First-principles data

- ZrCu (Cmcm): r2SCAN meta-GGA net magnetic moment μ 0.00 μB per atom
- Zr4Ti5N10 (P-1, No. 2): r2SCAN meta-GGA net magnetic moment μ 0.00 μB per atom
- Co8Al7 (I4/mmm, No. 139): r2SCAN meta-GGA (remark: the magnetic order is undecided) net magnetic moment μ 0.00 μB per atom
- BN (P63/mmc, No. 194): r2SCAN meta-GGA net magnetic moment μ 0.00 μB per atom
- SrLaZnTaO6 (P21, No. 4): HSE06 hybrid DFT net magnetic moment μ 0.00 μB per atom
- KBa2Ta2VO9 (P-3m1, No. 164): r2SCAN meta-GGA (remark: the magnetic order is undecided) net magnetic moment μ 0.00 μB per atom
- CsNaSn2O3 (R32, No. 155): r2SCAN meta-GGA net magnetic moment μ 0.00 μB per atom
- Cu2MnN2 (R-3m, No. 166): r2SCAN meta-GGA net magnetic moment μ 0.36 μB per atom
- delafossite CuFeO2 (R-3m): r²SCAN+U net magnetic moment μ 0.00 μB per atom [experiment: saturation moment per atom 1.25 μB (delafossite, rhombohedral, powder, in a saturating field, 8 K, pulsed-field magnetization)]
- V2SiO4 (Fd-3m, No. 227): r²SCAN+U net magnetic moment μ 0.00 μB per atom
- Tl3NbS4 (I-43m, No. 217): r²SCAN+rVV10 net magnetic moment μ 0.00 μB per atom
- LaI2Cl (I4/m): r²SCAN+rVV10 net magnetic moment μ 0.00 μB per atom
- Pt2AlO6 (P42/mnm, No. 136): r2SCAN meta-GGA (remark: the magnetic order is undecided) net magnetic moment μ 0.08 μB per atom
- ScW3B4 (Amm2): r2SCAN meta-GGA net magnetic moment μ 0.00 μB per atom
- ZnSnP2 (P31m, No. 157): r²SCAN+rVV10 net magnetic moment μ 0.00 μB per atom
- Y2Re3Ir (R-3m, No. 166): r2SCAN meta-GGA net magnetic moment μ 0.00 μB per atom